Computed values

According to PET-OMAD-S (machine-learned potential), NbWCu2Al4 (C222) (C222 order) has a transverse speed of sound in a polycrystal of 2.940 km/s and an elastic Debye temperature of 401.8 K.
At the r2SCAN level, Ga₃Al₂N₃Sb₂ (No. 8) shows a density of states within about 0.2 eV of the Fermi level of 0.094 states/eV per atom.
At the LAK level, TiTaRu₂Si₄ (No. 99) shows a density of states within about 0.2 eV of the Fermi level of 0.579 states/eV per atom.
According to MACE-MPA-0 (machine-learned potential), ZrNi₂Si₃ (No. 139) has a shear modulus (Hill average) of 81.72 GPa, a Young's modulus (Hill average) of 205.6 GPa, an elastic constant C11 of 257.9 GPa, an elastic constant C12 of 56.29 GPa, an elastic constant C13 of 106.3 GPa and an elastic constant C33 of 223.2 GPa.
At the MGGAC level, Pb2HfZrF12 (C222) (remark: doubtful) shows a hole mass (harmonic mean over directions) of 0.957 m_e.
At the r2SCAN level, WV3O8 (Cmmm) (+1% biaxial strain in the (001) plane) shows a lattice constant a of 6.539 Å, a lattice constant b of 6.632 Å, a lattice constant c of 5.800 Å, a density of 6.134 g/cm³, a mean distance to the nearest neighbour of 1.929 Å and a shortest distance from W to its first shell of neighbours of 1.931 Å.
According to PBEsol, FeCu₁₂In₃ (No. 123) has a magnetic moment of 0.15 μB/atom.
Experiment gives Kr (solid, Fm-3m) at ambient pressure a band gap of 11.7 eV. At the PBE0 level, hcp Kr (P63/mmc) (at 1.5 GPa) shows a theoretical smallest direct gap of 9.473 eV.
At the PBEsol level, KB₂SbO₆ (No. 148) shows a static dielectric constant of 6.7.
According to MACE-MPA-0 (machine-learned potential), La₃Cu₂Ge₄ (No. 12) (-1.2% axial strain in the [100] direction) has an energy relative to the unstrained cell of 1.034 meV/atom and a uniaxial stress, positive in tension of -1.214 GPa.
According to r2SCAN, wolframite-type ScTaO₄ (No. 13) has a formation energy of -3.51 eV/atom.
At the PET-OMat-S (machine-learned potential) level, Ga₆Se₃S₂ (No. 166) (remark: without LO-TO splitting) shows a highest zone-center phonon of 196 cm-1.
According to MACE-MPA-0 (machine-learned potential), CsTlZn2Sb2 (P-3m1) has a formation energy of -0.22 eV/atom.
At the r2SCANh level, Al₂SnGeO₇ (No. 8) shows a theoretical smallest direct gap of 4.454 eV.
At the evGW0@r2SCAN level, BaCaAg2As2 (P-3m1) shows a theoretical band gap of 0.34 eV.
At the r2SCAN-L level, Ca₃LaS₄ (No. 65) shows a density of states within about 0.2 eV of the Fermi level of 0.273 states/eV per atom.
According to PBEsol, AlBiS (No. 36) (-1% (001) biaxial strain) (remark: doubtful) has an energy relative to the unstrained cell of 1.539 meV/atom.
According to DD-r2SCANH, CsCdCoH6 (P312) (at 12 GPa) has a theoretical band gap of 3.86 eV.
According to LDA, Pd₄AgAu₂ (No. 5) (Imm2 site ordering) has a density of states within about 0.4 eV of the Fermi level of 1.100 states/eV per atom.
According to PBEsol+DMFT, MnPb₄S₂Te₃ (No. 107) has a theoretical band gap of 0.58 eV.
According to MGGAC, HfTaTi₂O₈ (No. 12) has a magnetic moment of 0.08 μB/atom.
At the PET-OMat-S (machine-learned potential) level, W₂RuCo₂Si₄ (No. 156) shows a volume of 14.7 Å³/atom.
According to SevenNet-0+D3(BJ) (machine-learned potential), MgHg2Be2Te5 (Imm2) has a formation energy of -0.29 eV/atom.
As measured, NO2 (P21/c) at ambient pressure has a volume of 13.54 Å³/atom (228 K, diffraction). At the PET-MAD-S 1.6+D3(BJ) (machine-learned potential) level, NO₂ (No. 2) (P = 1.5 GPa) shows a volume of 11.7 Å³/atom.
According to HSE06, SrO₂ (No. 139) has a theoretical smallest direct gap of 4.590 eV.
According to PBEsol, CaRhFeAsP (Imm2) (remark: doubtful: it relaxed to a cell whose proportions differ from the given one's by over 8%) has a formation energy of -0.80 eV/atom.
At the SevenNet-0 (machine-learned potential) level, Pt2Ni2AgRu3 (I4mm) shows a formation energy of 0.28 eV/atom.
At the PBEsol level, MnPd5As (P4/mmm) (-1% biaxial strain in the (001) plane) (remark: not the ground state) shows a lattice constant a of 3.894 Å, a lattice constant c of 6.945 Å, a density of 10.44 g/cm³, a mean distance to the nearest neighbour of 2.553 Å, a shortest distance from Pd to its first shell of neighbours of 2.474 Å and a longest distance from Pd to its first shell of neighbours of 3.052 Å.
According to r2SCAN, TlNiGaF₆ (No. 149) has a lattice constant a of 5.219 Å, a lattice constant c of 6.057 Å and a density of 5.192 g/cm³.
According to r2SCAN+rVV10, YScAu₂Sn₂ (No. 156) (remark: doubtful: it includes the strain energy of another functional's geometry) has a formation energy of -0.87 eV/atom.
According to r2SCAN+D3(BJ), HfTiVSe₆ (No. 8) has a volume of 22.4 Å³/atom.
At the HSE06 level, TlCu₃Se₂ (No. 12) shows a theoretical smallest direct gap of 0.924 eV.